With DFT (PBEsol), we obtain for cubic CsPbBr3 (under uniaxial strain of -1.5% in the [110] direction) a V/N of 40.2 Å³ per atom. Experiment gives unstrained CsPbBr3 (Pm-3m) a volume of 40.45 Å³/atom (diffraction). Calculations on matlockite-type SrFCl (P4/nmm) (-2.4% biaxial strain in the (001) plane) with DFT (PBEsol) yield a V/N of 18.9 Å³ per atom. Experiment gives unstrained SrFCl (P4/nmm) a volume of 19.74 Å³/atom (diffraction). With DFT (PBE), we obtain for Eu2OSe (#166) a V/N of 21.6 Å³ per atom. With PET-OMAD-S (machine-learned potential), we obtain for TiPdSi2 (#11) a V/N of 14.6 Å³ per atom. Calculations on BaLu2Zr (P-6m2) with PET-OMat-S (machine-learned potential) yield a V/N of 32.1 Å³ per atom. Calculations on Cs2LiSbI6 (Fm-3m) with SevenNet-0 (machine-learned potential) yield a V/N of 44.8 Å³ per atom. With PET-OMat-S (machine-learned potential), we obtain for CrF2 (#136) (remark: not the ground state) a V/N of 13.4 Å³ per atom. Experiment gives CrF2 (P21/c) a volume of 12.96 Å³/atom (diffraction). With PET-MAD-S 1.6 (machine-learned potential), we obtain for VNbCB (#160) a V/N of 10.6 Å³ per atom. With r2SCAN meta-GGA, we obtain for CsCl-type RuSi (Pm-3m) (at 6 GPa) a V/N of 12.1 Å³ per atom. With DFT (PBE), we obtain for ZrNb5C6 (C2/m) a V/N of 11.5 Å³ per atom. Calculations on ordered InGa0.5Al0.5Se3 (#8) with MACE-MPA-0 (machine-learned potential) yield a V/N of 25.4 Å³ per atom. With DFT (PBE), we obtain for TiSiO4 (#82) (+0.5% (110) biaxial strain) a V/N of 21.0 Å³ per atom. With DFT (PBEsol), we obtain for AuCuSnBi (#156) a V/N of 21.7 Å³ per atom. With DFT (PBEsol), we obtain for TaPO5 (#15) (-3.6% (100) biaxial strain) a V/N of 12.1 Å³ per atom. As measured, unstrained TaPO5 (P21/c) has a volume of 14.08 Å³/atom (diffraction). Calculations on GeV3C3Sn (#25) with r2SCAN meta-GGA yield a V/N of 14.6 Å³ per atom. With DFT (PBE), we obtain for SbFeO3 (#160) a V/N of 13.5 Å³ per atom. Calculations on SrCN2 (#166) with DFT-LDA yield a V/N of 9.7 Å³ per atom. With MACE-MPA-0 (machine-learned potential), we obtain for CaF2-type PtAl2 a V/N of 17.4 Å³ per atom. When it is measured, the volume is 17.20 Å³/atom (diffraction). Calculations on ordered Mg0.25Zn0.75O (#38) with r2SCAN meta-GGA yield a V/N of 12.4 Å³ per atom. Calculations on MnS (#194) (2 GPa) with DFT (PBEsol) yield a V/N of 12.3 Å³ per atom. Experimentally, MnS (F-43m) at ambient pressure has a volume of 21.95 Å³/atom (diffraction). With DFT (PBEsol), we obtain for TaC (#216) a V/N of 13.7 Å³ per atom. In experiments on TaC (Fm-3m), the volume is 11.04 Å³/atom (diffraction). Calculations on cubic SrNbO3 with DFT (PBEsol) yield a V/N of 13.0 Å³ per atom. In experiments on SrNbO3 (Pnma), the volume is 13.07 Å³/atom (diffraction). With PET-OMat-S (machine-learned potential), we obtain for HfRhGe (P-62m) (at 6 GPa) a V/N of 16.1 Å³ per atom. With DFT (PBEsol), we obtain for LiFe6Ga4 (#166) (-3% (0001) biaxial strain) a V/N of 12.1 Å³ per atom.